DFT results

* Mn3Sn [P63/mmc, no. 194]: DFT-PBEsol largest spin moment on one atom 1.658 μB; vs experiment: ordered moment 3 μB (for Mn, by neutron diffraction)